Task: estimate the PBEsol result for Y2C electride in R-3m.
Answer: volume 22.3 Å³ per atom
When Y2C (R-3m) is measured, the volume is 22.71 Å³/atom (diffraction).

Q: What does PBEsol give for CrCoNi2 in P4/mmm (remark: doubtful)?
A: The density of states within about 0.2 eV of the Fermi level is 1.157 states/eV per atom, the mean Fermi velocity is 2.165 10⁵ m/s, the spin polarisation near the Fermi level is 79.71 %, the shear modulus (Hill average) is 131.4 GPa, the Young's modulus (Hill average) is 331.1 GPa and the elastic constant C11 is 338.5 GPa.

Q: What does r²SCAN give for rhombohedral Ba2BiNbO6 in R-3 (biaxial ε∥ = -2%, (0001) plane)?
A: The volume is 15.5 Å³ per atom.

Q: What does PBEsol+DMFT give for monoclinic ZrVC in C2/m?
A: The largest lasting moment of a d shell in the paramagnet is 0.226 μB, the largest instantaneous moment of a d shell is 1.807 μB and the mass enhancement of the quasiparticles is 1.192.

Q: What does PBEsol give for orthorhombic Pd3S in Cmcm?
A: The density of states within about 0.2 eV of the Fermi level is 0.385 states/eV per atom.

Task: estimate the r2SCAN+SOC result for tetragonal BaMgPd2Zn in I-4m2.
Answer: volume 22.0 Å³ per atom

Task: estimate the LDA result for tetragonal MoRu2Ni2 in I4mm ([001], [110] shear strain component = +3%).
Answer: density of states within about 0.2 eV of the Fermi level 1.200 states/eV per atom

Task: estimate the PET-OMat-S (machine-learned potential) result for orthorhombic NbCo2 in Immm (remark: without LO-TO splitting).
Answer: highest zone-center phonon frequency 221 cm⁻¹

Task: estimate the r²SCAN result for orthorhombic TaCo5 in Cmmm (constrained to the TaRh5 lattice).
Answer: mean distance to the nearest neighbour 2.665 Å and mean distance from the Co site to its 12 nearest neighbours 2.716 Å

Task: estimate the PET-OMat-S (machine-learned potential) result for monoclinic Y2Sc2Se3S in Pm.
Answer: lowest optical phonon at the zone centre (negative if imaginary) 95.48 cm⁻¹

Q: What does PBEsol give for monoclinic SnPbGe4S2Te4 in Cm (biaxially strained by +3% in the (001) plane, cell otherwise fixed) (remark: without LO-TO splitting)?
A: The highest zone-center phonon frequency is 200 cm⁻¹.

Q: What does LDA (VWN) give for Sc3VRu4 in P4/mmm?
A: The density of states within about 0.2 eV of the Fermi level is 0.524 states/eV per atom.

Task: estimate the HSEsol result for Sn4PbGeSi2 in Cm (+3% biaxial strain in the (001) plane).
Answer: density of states within about 0.2 eV of the Fermi level 0.044 states/eV per atom, energy relative to the unstrained cell 14.85 meV/atom and mean in-plane stress, positive in tension 2.692 GPa

Q: What does MACE-MPA-0 (machine-learned potential) give for orthorhombic Co6Zn3Sn2Pb in Immm?
A: The bulk modulus is 142 GPa.

Task: estimate the rMS-RPBEl result for tetragonal Ta5W3 in P4/mmm.
Answer: volume 16.9 Å³ per atom

Q: What does PBEsol give for orthorhombic TiAl2Si in Cmcm?
A: The density of states within about 0.2 eV of the Fermi level is 0.321 states/eV per atom, the shear modulus (Hill average) is 60.91 GPa, the Young's modulus (Hill average) is 155.9 GPa, the Poisson's ratio (Hill average) is 0.280, the longitudinal speed of sound in a polycrystal is 7.499 km/s and the transverse speed of sound in a polycrystal is 4.149 km/s.

Task: estimate the SG4 result for monoclinic AlNb4 in C2/m.
Answer: density of states within about 0.2 eV of the Fermi level 1.024 states/eV per atom

Task: estimate the PBEsol result for cubic Ti3Sn in Pm-3m (+1% uniaxial deformation along [111]) (remark: doubtful).
Answer: mean Fermi velocity 1.897 10⁵ m/s

Task: estimate the r2SCAN+rVV10 result for trigonal Sn4TiS4Se6 in P3m1 (biaxial ε∥ = +2.25%, (0001) plane).
Answer: computed smallest direct gap 0.571 eV

Q: What does PBEsol give for rhombohedral Lu2Ir3Ga in R-3m?
A: The volume is 17.0 Å³ per atom.

Q: What does HSE06 give for LaPdSi in P-6m2 (+2.4% uniaxial strain along [1-100])?
A: The computed band gap is 0.00 eV.

Task: estimate the HISS+SOC result for tetragonal WPt2 in I4/mmm.
Answer: density of states within about 0.2 eV of the Fermi level 0.252 states/eV per atom

Q: What does r²SCAN give for trigonal Al6PAs2Sb3 in P3m1 (biaxial ε∥ = -1.5%, (0001) plane)?
A: The volume is 25.1 Å³ per atom.

Task: estimate the HSE06 result for TiGeSi in Fdd2.
Answer: formation energy -0.49 eV per atom